O₂Si (Cc), +2% uniaxial strain along [010]; GGA-PBE; volume: 16 Å³ per atom; vs lab value: unstrained O2Si (Cc): volume = 14.74 Å³/atom (diffraction)